First-principles data

NaNCO in No. 160, magnesium substitutional on sodium (MgNa), 25% Mg; DFT (r2SCAN); lattice parameter a: 3.519 Å; unit cell dimension c: 14.34 Å; ⟨d⟩ from the doped site to its 6 NNs: 2.165 Å; relative change in volume per atom: -7.090 %
LiMg2Pt in No. 225, neutral platinum-site vacancy (VPt), 32-atom cell; DFT (r2SCAN); density of electronic states g(E) within roughly 0.4 eV on either side of the Fermi level: 0.337 states/eV per atom
Ba2ZrSnO6 in No. 123, neutral oxygen-site vacancy (VO) (next to 2 Sn), 30-atom cell, from the pure elements; SCAN (remark: doubtful: it includes the strain energy of another functional's geometry); E_f: 5.07 eV
Ba2LaNbO6(010) surface in No. 12, 6.1 Å film; DFT (PBEsol); surface energy per unit area: 0.92 J/m²
In3P2As in P3m1, neutral As vacancy, 24-atom cell, from the pure elements; PBEsol+D3 (remark: doubtful: it includes the strain energy of another functional's geometry); E_f: 2.42 eV
TaSi2 in No. 70; DFT (PBE); density of electronic states g(E) within roughly 0.2 eV on either side of the Fermi level: 0.284 states/eV per atom
hexagonal WN(11-20) surface in No. 187, 5.7 Å film; MACE-MPA-0 (machine-learned potential); surface energy per unit area: 2.11 J/m²
CuO in No. 131; RPBE; density of electronic states g(E) within roughly 0.2 eV on either side of the Fermi level: 0.548 states/eV per atom; average Fermi velocity: 3.041 10⁵ m/s
W3MoSe5STe2 in Pm; DFT (PBE); hole eff. mass (directional harmonic avg.): 1.031 m_e
HfPtSe2Te2 in No. 156, neutral tellurium self-interstitial (Te_i), 24-atom cell, from the pure elements; r²SCAN+rVV10 (remark: doubtful: it includes the strain energy of another functional's geometry); E_f: 2.86 eV
AlGa3N2P2 in P3m1; DFT (PBEsol); density of electronic states g(E) within roughly 0.4 eV on either side of the Fermi level: 0.080 states/eV per atom; modulus of rigidity (Hill average): 53.17 GPa; E_VRH: 137.5 GPa; elastic stiffness c11: 170.6 GPa; elastic stiffness c12: 81.59 GPa; elastic stiffness c13: 61.63 GPa
rock-salt HfN(001) surface in No. 225, 13.5 Å film; BLYP (remark: doubtful: it includes the strain energy of another functional's geometry); surface energy per unit area: 1.06 J/m²
CuAl2-type CrSb2; DFT (PBE); volume per atom: 20.5 Å³/atom; vs experiment: CrSb2 (Pnnm): volume = 22.59 Å³/atom (diffraction)
RuCoSi2(001) surface in No. 4, 9.1 Å film; PET-OMat-S (machine-learned potential); surface energy per unit area: 1.93 J/m²
Pb2SnSe2Te(110) surface in No. 139, 12.2 Å film; hybrid DFT (HSE06) (remark: doubtful: the step to a band edge, which was taken from another method's bands, may not hold here); electron affinity: 3.40 eV
Cs2PbSnBrCl5 in No. 107; PET-MAD-S 1.6 (machine-learned potential) (remark: doubtful: the cell and its end members may not have kept one structure); formation energy referenced to the Fm-3m phases of Cs2PbSnBr6 and Cs2PbSnCl6: 1.232 meV per atom